First-principles data

HgCd7Ga8P8S8 (space group P1, #1) was studied in r2SCANh, where its atomic volume equals 22.4 Å³ per atom.
Nb2OF5 (space group I4/mmm, #139) was studied in DFT-r2SCAN, where its atomic volume equals 16.9 Å³ per atom.
BiSbSe3 (space group Pnma, #62) was studied in HSE06+D3, where its atomic volume equals 26.0 Å³ per atom.
the nickel silicide Ni2Si3 (space group P-3m1, #164) was studied in DFT-r2SCAN, where its atomic volume equals 12.4 Å³ per atom.
Pd13Hg3 intermetallic (space group I4/mmm, #139) was studied in DFT-r2SCAN, where its atomic volume equals 15.8 Å³ per atom.
the cesium strontium hydride CsSrH3 (space group Pm-3m, #221) was studied in DFT-r2SCAN, where its atomic volume equals 23.0 Å³ per atom.
the silver zinc indium sulfide Ag2ZnIn2S5 (space group Cm, #8) was studied in DFT-HSE06, where its atomic volume equals 23.7 Å³ per atom.
the lead telluride PbTe2 (space group I4/mcm, #140) was studied in r2SCAN+rVV10, where its atomic volume equals 33.0 Å³ per atom.
Within DFT-r2SCAN, Ni3(O2)4 (space group R-3, #148) is found to have an atomic volume of 9.1 Å³ per atom.
Sr4GeN4 (space group C2/c, #15) was studied in DFT-r2SCAN, where its atomic volume equals 18.2 Å³ per atom.
rutile-type ZrO2 was studied in DFT-HSE06, where its atomic volume equals 12.8 Å³ per atom. In the lab, ZrO2 (P21/c) shows a volume of 11.88 Å³/atom (diffraction).
Within DFT-r2SCAN, Fe3Ir5 intermetallic (space group Cmmm, #65) is found to have an atomic volume of 13.6 Å³ per atom.
Within r2SCAN+rVV10, NaSCN (space group Pnma, #62) is found to have an atomic volume of 18.1 Å³ per atom. Experimentally, NaSCN (Pnma) has a volume of 19.36 Å³/atom (diffraction).
Within DFT-r2SCAN, MnFe8 intermetallic (space group R-3, #148) is found to have an atomic volume of 12.1 Å³ per atom.
chalcopyrite CuInSe2 (space group I-42d, #122) was studied in DFT-HSE06, where its atomic volume equals 24.9 Å³ per atom. As measured, it has a volume of 24.24 Å³/atom (diffraction).
Within DFT-r2SCAN, A15 Nb3Pb (space group Pm-3n) is found to have an atomic volume of 19.2 Å³ per atom. Measurements on Nb3Pb (Pm-3n) find a volume of 18.30 Å³/atom (diffraction).
Within DFT-r2SCAN, NiIrP (space group F-43m) is found to have an atomic volume of 13.0 Å³ per atom.
Hf7SiO16 (space group P1, #1) was studied in SCAN, where its atomic volume equals 11.1 Å³ per atom.
the iron zirconium fluoride FeZrF6 (space group P-1, #2) was studied in r2SCAN+U, where its atomic volume equals 15.5 Å³ per atom.
Within DFT-r2SCAN, Hf2ReGa intermetallic (space group P4/mmm, #123) is found to have an atomic volume of 17.8 Å³ per atom.
Within DFT-r2SCAN, Cr3Ir7 (space group P21/m) is found to have an atomic volume of 13.7 Å³ per atom.
the aluminum zirconium nitride AlZr6N3 (space group P21/m, #11) was studied in DFT-r2SCAN, where its atomic volume equals 16.2 Å³ per atom.
Within r2SCANh, Bi8Cd16Sb7AsO48 (space group R3, #146) is found to have an atomic volume of 13.6 Å³ per atom.
gamma-Ni was studied in DFT-r2SCAN, where its atomic volume equals 10.5 Å³ per atom. When Ni (Fm-3m) is measured, the volume is 10.94 Å³/atom (diffraction).